DFT results

According to PET-OMat-S (machine-learned potential), tetragonal BaTiO3 (space group P4mm) (-1.6% biaxial strain in the (110) plane) has a volume of 13.2 Å^3/atom. Experimentally, unstrained BaTiO3 (P4mm) has a volume of 12.81 Å³/atom (298 K, diffraction). According to HISS, NaIrTe2 (space group P-3m1) (remark: doubtful) has an electron effective mass m* of 0.28 mₑ. At the DSH level, SnGe2SiO8 (space group Immm) shows a theoretical band gap of 5.60 eV. At the r²SCAN level, LaNbSe4 (space group C2/c) (remark: doubtful: the gap is so narrow that the bands may be inverted) shows a reciprocal of the direction-averaged inverse hole effective mass of 0.335 mₑ.